Simulation summary

According to r²SCAN+D3(BJ), SeOF2 (Pca21) (remark: doubtful: two programs disagree under rVV10) has an a-axis length of 5.536 Å. As measured, it has a = 5.65, b = 7.46, c = 6.24 Å (diffraction, on the paper's own axes).
At the DFT (r2SCAN) level, intermetallic HfAg2 (P4/nmm) shows an a-axis length of 3.162 Å, a c lattice constant of 11.36 Å, a crystallographic density D_x of 11.53 g/cm3, a nearest-neighbor distance averaged over all atoms of 2.899 Å, a minimum distance from Ag to its nearest neighbors of 2.851 Å and a longest Ag bond length in the first coordination shell of 3.541 Å.
According to hybrid DFT (HSE06), Ag3CuSi2Se6 (P1) (at a pressure of 1 GPa) has an a-axis length of 6.571 Å, a b of 6.992 Å, a c lattice constant of 7.015 Å, a crystallographic density D_x of 5.393 g/cm3, a nearest-neighbor distance averaged over all atoms of 2.357 Å and a minimum distance from Se to its nearest neighbors of 2.216 Å.
At the DFT (r2SCAN) level, Ti6SeO5 (P-62m) (+2% biaxial strain in the (10-10) plane) shows an a-axis length of 5.061 Å, a c lattice constant of 5.953 Å, a crystallographic density D_x of 5.524 g/cm3, a nearest-neighbor distance averaged over all atoms of 2.206 Å, a minimum distance from O to its nearest neighbors of 2.167 Å and a longest O bond length in the first coordination shell of 2.387 Å.
According to DFT (r2SCAN), intermetallic LuPd2Ag (C2/m) has an a-axis length of 5.955 Å, a b of 5.958 Å, a c lattice constant of 3.883 Å, a crystallographic density D_x of 11.95 g/cm3, a nearest-neighbor distance averaged over all atoms of 2.863 Å and a mean Ag–neighbor distance (12 nearest neighbors) of 2.902 Å.
According to hybrid DFT (HSE06), RbPSe3 (Immm) has an a-axis length of 7.436 Å, a b of 9.148 Å, a c lattice constant of 9.840 Å, a crystallographic density D_x of 3.506 g/cm3, a nearest-neighbor distance averaged over all atoms of 2.482 Å and a mean P–neighbor distance (4 nearest neighbors) of 2.213 Å.
According to DFT (r2SCAN), the mercury telluride HgTe (F-43m) has an a-axis length of 6.579 Å, a crystallographic density D_x of 7.655 g/cm3, a nearest-neighbor distance averaged over all atoms of 2.849 Å, a minimum distance from Hg to its nearest neighbors of 2.849 Å and a longest Hg bond length in the first coordination shell of 2.849 Å. In experiments on it, a = 6.43 Å (zincblende, 298 K) and the density is 8.17 g/cm³.
According to DFT (r2SCAN), the strontium tantalum oxide SrTaO3 (P4/mbm) has an a-axis length of 5.685 Å, a c lattice constant of 4.040 Å, a crystallographic density D_x of 8.052 g/cm3 and a nearest-neighbor distance averaged over all atoms of 2.158 Å.
At the DFT (r2SCAN) level, the lithium indium gallium selenide Li2InGaSe4 (I-4) (+2% strain applied along the [001] axis) shows an a-axis length of 5.880 Å, a c lattice constant of 11.52 Å, a crystallographic density D_x of 4.288 g/cm3, a nearest-neighbor distance averaged over all atoms of 2.475 Å, a minimum distance from Li to its nearest neighbors of 2.537 Å and a longest Li bond length in the first coordination shell of 2.566 Å.
According to DFT (r2SCAN), CdHg2S2Se (Cmc21) has an a-axis length of 12.71 Å, a b of 7.343 Å, a c lattice constant of 6.925 Å, a crystallographic density D_x of 6.746 g/cm3, a nearest-neighbor distance averaged over all atoms of 2.570 Å and a mean S–neighbor distance (4 nearest neighbors) of 2.563 Å.
According to hybrid DFT (HSE06), the rubidium scandium oxide RbScO2 (P6_3/mmc) (at a pressure of 1.5 GPa) has an a-axis length of 3.236 Å, a c lattice constant of 12.71 Å, a crystallographic density D_x of 4.679 g/cm3, a nearest-neighbor distance averaged over all atoms of 2.319 Å, a minimum distance from Sc to its nearest neighbors of 2.152 Å and a longest Sc bond length in the first coordination shell of 2.152 Å. In the lab, RbScO2 (P63/mmc) at ambient pressure shows a = 3.251, c = 12.786 Å (diffraction).
At the DFT (PBEsol) level, Li3BN2 (P42/mnm) (at 5 GPa) shows an a-axis length of 4.577 Å, a c lattice constant of 4.945 Å, a crystallographic density D_x of 1.912 g/cm3, a nearest-neighbor distance averaged over all atoms of 1.671 Å, a minimum distance from B to its nearest neighbors of 1.339 Å and a longest B bond length in the first coordination shell of 1.339 Å. Experimentally, Li3BN2 (P42/mnm) at ambient pressure has a = 4.644, c = 5.259 Å (single crystal, 295 K, single-crystal X-ray diffraction). Experimentally, Li3BN2 (α, tetragonal, P42212) at ambient pressure has a density of 1.75 g/cm³ (experimental density).
At the DFT (PBEsol) level, GdIr2Si2 (I4/mmm) (+2% biaxial strain in the (001) plane) shows an a-axis length of 4.125 Å, a c lattice constant of 9.833 Å, a crystallographic density D_x of 11.87 g/cm3, a nearest-neighbor distance averaged over all atoms of 2.560 Å, a minimum distance from Si to its nearest neighbors of 2.411 Å and a longest Si bond length in the first coordination shell of 2.420 Å. Experimentally, unstrained GdIr2Si2 (I4/mmm) has a = 4.06, c = 9.93 Å (X-ray diffraction).
According to DFT (r2SCAN), the zinc niobium fluoride ZnNbF6 (P312) (at a pressure of 5 GPa) has an a-axis length of 4.793 Å, a c lattice constant of 4.754 Å, a crystallographic density D_x of 4.780 g/cm3, a nearest-neighbor distance averaged over all atoms of 1.976 Å, a minimum distance from Nb to its nearest neighbors of 1.973 Å and a longest Nb bond length in the first coordination shell of 1.973 Å.
According to DFT (PBEsol), intermetallic LaPt3Al2 (P6/mmm) has an a-axis length of 5.594 Å, a c lattice constant of 3.954 Å, a crystallographic density D_x of 12.06 g/cm3 and a nearest-neighbor distance averaged over all atoms of 2.665 Å.
According to DFT (r2SCAN), intermetallic ZrNbWPd (Immm) (+2% strain applied along the [010] axis) has an a-axis length of 3.385 Å, a b of 4.611 Å, a c lattice constant of 17.91 Å, a crystallographic density D_x of 11.27 g/cm3, a nearest-neighbor distance averaged over all atoms of 2.790 Å and a minimum distance from Pd to its nearest neighbors of 2.775 Å.
At the DFT (PBEsol) level, Pb2HfZrO6 (P1) shows an a-axis length of 4.120 Å, a b of 5.842 Å, a c lattice constant of 5.915 Å, a crystallographic density D_x of 9.100 g/cm3, a nearest-neighbor distance averaged over all atoms of 2.114 Å and a minimum distance from Zr to its nearest neighbors of 1.998 Å.
According to DFT (r2SCAN), the potassium niobium oxide KNbO3 (P4mm) (-1% strain applied along the [001] axis) has an a-axis length of 3.982 Å, a c lattice constant of 4.066 Å, a crystallographic density D_x of 4.636 g/cm3, a nearest-neighbor distance averaged over all atoms of 2.096 Å, a minimum distance from Nb to its nearest neighbors of 1.854 Å and a longest Nb bond length in the first coordination shell of 2.212 Å. In the lab, unstrained KNbO3 (perovskite type) shows a density of 4.62 g/cm³ (X-ray cell volume). In the lab, unstrained KNbO3 (tetragonal, P4mm) shows a = 3.997, c = 4.064 Å (phase above 224 C).
At the DFT (r2SCAN) level, PbCsO6I (P312) shows an a-axis length of 5.477 Å, a c lattice constant of 6.730 Å, a crystallographic density D_x of 5.348 g/cm3, a nearest-neighbor distance averaged over all atoms of 2.062 Å, a minimum distance from Cs to its nearest neighbors of 3.078 Å and a longest Cs bond length in the first coordination shell of 3.078 Å.
At the DFT (r2SCAN) level, the zirconium titanium germanide ZrTiGe (P-62m) shows an a-axis length of 7.094 Å, a c lattice constant of 3.742 Å, a crystallographic density D_x of 6.467 g/cm3, a nearest-neighbor distance averaged over all atoms of 2.697 Å and a shortest interatomic distance involving Ti of 2.570 Å.
According to DFT (r2SCAN), TiSi3C4 (R3m) has an a-axis length of 3.128 Å, a c lattice constant of 31.18 Å, a crystallographic density D_x of 3.397 g/cm3, a nearest-neighbor distance averaged over all atoms of 1.904 Å, a minimum distance from Ti to its nearest neighbors of 1.982 Å and a longest Ti bond length in the first coordination shell of 2.080 Å.
According to DFT (r2SCAN), the scandium indium gallium nitride Sc2InGaN4 (Cmmm) (+1.2% biaxial strain parallel to (100)) has an a-axis length of 6.303 Å, a b of 9.195 Å, a c lattice constant of 3.188 Å, a crystallographic density D_x of 5.941 g/cm3, a nearest-neighbor distance averaged over all atoms of 2.211 Å and a minimum distance from Sc to its nearest neighbors of 2.241 Å.
At the DFT (r2SCAN) level, the titanium gallium antimonide TiGaSb (P4/nmm) shows an a-axis length of 3.772 Å, a c lattice constant of 8.111 Å, a crystallographic density D_x of 6.887 g/cm3 and a nearest-neighbor distance averaged over all atoms of 2.746 Å.
According to DFT (PBEsol), Ga (P-1) (remark: doubtful) has an a-axis length of 2.787 Å and a b of 4.163 Å.
According to r²SCAN+D3(BJ), the magnesium lead iodide MgPb2I6 (C2/m) (-3% strain applied along the [010] axis) has an a-axis length of 16.58 Å, a b of 4.271 Å, a c lattice constant of 10.46 Å, a crystallographic density D_x of 5.525 g/cm3, a nearest-neighbor distance averaged over all atoms of 3.068 Å and a minimum distance from Mg to its nearest neighbors of 2.953 Å.
According to DFT (r2SCAN), ZrSi2-type HfGe2 (+1.5% biaxial strain parallel to (001)) has an a-axis length of 3.841 Å, a b of 15.26 Å, a c lattice constant of 3.716 Å, a crystallographic density D_x of 9.876 g/cm3, a nearest-neighbor distance averaged over all atoms of 2.677 Å and a minimum distance from Hf to its nearest neighbors of 2.771 Å. As measured, HfGe2 (Cmcm) has a = 3.793 Å (polycrystal, powder X-ray diffraction, on the paper's own axes).
According to DFT (r2SCAN), ceria (CeO2) (Fm-3m) has an a-axis length of 5.435 Å, a crystallographic density D_x of 7.121 g/cm3, a nearest-neighbor distance averaged over all atoms of 2.353 Å, a minimum distance from Ce to its nearest neighbors of 2.353 Å and a longest Ce bond length in the first coordination shell of 2.353 Å. In experiments on CeO2 (Fm-3m), a = 5.412 Å (fluorite, calcined powder before redox cycling, XRD) and the density is 7.13 g/cm³ (298 K).
At the r²SCAN+D3(BJ) level, AgNCO (P21/m) (+1% biaxial strain in the (001) plane) shows an a-axis length of 3.328 Å, a b of 6.213 Å, a c lattice constant of 5.558 Å, a crystallographic density D_x of 4.337 g/cm3, a nearest-neighbor distance averaged over all atoms of 1.422 Å and a minimum distance from N to its nearest neighbors of 1.198 Å. Experiment gives AgNCO (P21/m) a = 5.474, b = 6.378, c = 3.417 Å (neutron powder diffraction, on the paper's own axes). Experiment gives unstrained AgNCO (P21/m) a density of 4 g/cm³ (cyanate).
According to DFT (r2SCAN), intermetallic ScInGaAl (Pmmm) has an a-axis length of 4.172 Å, a b of 4.212 Å, a c lattice constant of 4.283 Å, a crystallographic density D_x of 5.659 g/cm3 and a nearest-neighbor distance averaged over all atoms of 2.964 Å.
According to r²SCAN+D3(BJ), SiC (Cmmm) has an a-axis length of 3.790 Å, a b of 9.627 Å, a c lattice constant of 3.141 Å, a crystallographic density D_x of 2.324 g/cm3, a nearest-neighbor distance averaged over all atoms of 1.620 Å and a minimum distance from C to its nearest neighbors of 1.369 Å. Experimentally, SiC (2H wurtzite, P63mc) has a density of 3.2 g/cm³ (single crystal, X-ray density, X-ray diffraction).
According to DFT (r2SCAN), intermetallic LiCu3 (Pm-3m) has an a-axis length of 3.586 Å, a crystallographic density D_x of 7.114 g/cm3, a nearest-neighbor distance averaged over all atoms of 2.536 Å and a mean Cu–neighbor distance (12 nearest neighbors) of 2.536 Å.
At the hybrid DFT (HSE06) level, ZnCd3STe3 (R3m) (+1.5% biaxial strain parallel to (11-20)) shows an a-axis length of 4.480 Å, a c lattice constant of 44.38 Å, a crystallographic density D_x of 5.352 g/cm3, a nearest-neighbor distance averaged over all atoms of 2.681 Å, a minimum distance from S to its nearest neighbors of 2.561 Å and a longest S bond length in the first coordination shell of 2.690 Å.